DFT results

Compound, Symmetry, Case, Theory, Remark, Result, observed
RaTi2OTe2, P4/mmm, "double counting: fixed, kelvin: 600", "PBEsol+DMFT at 600 K with a fixed double counting, paramagnetic", -, "DMFT spectral gap in the paramagnetic state 0.0 eV; DMFT mass enhancement 1/Z 1.7; Sommerfeld coefficient γ per formula unit from DMFT 26.0 mJ/(mol K²); max. long-lived local moment mz (DMFT, PM phase) 0.7 Bohr magnetons; largest instantaneous local magnetic moment along one axis from DMFT 1.69 Bohr magnetons", -
Bi2Pb3Te2Se4, R-3m, -, r2SCAN+rVV10, -, total magnetic moment per atom 0.00 μB/atom, -
K2NiF4-type FeSr2O4, -, -, r2SCAN, the magnetic order is undecided, largest atom-resolved magnetic moment 3.12 Bohr magnetons; saturation magnetisation μ_0M_s 0.49 T; absolute DOS spin polarization at EF 35 %; energy of the lowest non-ferromagnetic order relative to the ferromagnetic state 2 meV per magnetic atom, "ordered moment = 3.5 μB (for Fe, the largest in a cycloid that falls to 1.9 μB, at 1.8 K, by neutron diffraction, on a powder)"
NbSr5N5, Pbcm, -, HSE06, -, formation energy per atom -0.81 eV per atom, -
CaBe2P2, P-3m1, -, r2SCAN, -, density 2.49 g/cc; E_coh 4.15 eV per atom, -
NiCoO4H2, P1, -, r2SCAN+U+rVV10, -, formation energy per atom -1.08 eV per atom, -
cesium hexabromobismuthate(III) (Cs3BiBr6), I4/m, -, r2SCAN+rVV10, -, density 4.11 g/cc; energy above the convex hull of competing phases 62 meV/atom; E_coh 2.95 eV per atom, -
PtHgF6, R-3, -, PBE, -, theoretical minimum direct band gap 1.64 eV, -